Computed values

cubic BaZrO3 [Pm-3m], -0.5% uniaxial strain along [111]; GGA-PBE; atomic volume: 15.2 A^3/atom; vs expt.: unstrained BaZrO3 (Pm-3m): volume 14.73 Å³/atom (diffraction)
SnPb₃SeTe₃ [P4/mmm], uniaxial [110] strain of -1%; PET-OMAD-S (machine-learned potential); atomic volume: 31.3 A^3/atom
Ni₁₀ZrBa [P6/mmm], (0001) in-plane biaxial strain of +2%; CHGNet 0.3.0 (machine-learned potential); atomic volume: 14.2 A^3/atom
CuAgTi₂ [P4mm]; LDA; atomic volume: 14.6 A^3/atom
ordered Ge₀.₆₂₅Si₀.₃₇₅ [R3m], uniaxial [0001] strain of +1.5%; Tersoff (force field); atomic volume: 21.8 A^3/atom
In₂AgKS₄ [I4̄]; GGA-PBE; atomic volume: 28.0 A^3/atom
Li₈GeO₆ [P6₃cm]; r²SCAN; atomic volume: 9.2 A^3/atom; vs expt.: volume 9.37 Å³/atom (diffraction)
FeNiAu₂F₇ [Imma]; PBE+U; atomic volume: 14.0 A^3/atom
ordered Sn₀.₂₅Si₀.₇₅ [R3m]; PET-MAD-S 1.6 (machine-learned potential); atomic volume: 23.6 A^3/atom
GeSi7C8 [P3m1], +2% uniaxial strain along [0001]; r²SCAN; atomic volume: 10.7 A^3/atom
Pd₉Re [P6̄m2]; PET-OMat-S (machine-learned potential); atomic volume: 15.3 A^3/atom
MoHfN₂ [P6̄m2], (101̄0) in-plane biaxial strain of +1.6%; MACE-MPA-0 (machine-learned potential); atomic volume: 11.3 A^3/atom
Zr₅W₃Si₆Ge₂ [Pmm2]; GGA-PBEsol; atomic volume: 16.8 A^3/atom
ordered Ga₂.₅Al₂.₅C₃N [P3m1]; GGA-PBEsol; atomic volume: 11.7 A^3/atom
CoBiO₃ [P4mm], external pressure of 5 GPa; PET-MAD-S 1.6 (machine-learned potential); atomic volume: 10.8 A^3/atom
Pb2OFCl [Cmme], +1.6% biaxial strain in the (001) plane; GGA-PBE; atomic volume: 22.6 A^3/atom; vs expt.: unstrained Pb2OFCl (Cmme): volume 20.66 Å³/atom (diffraction)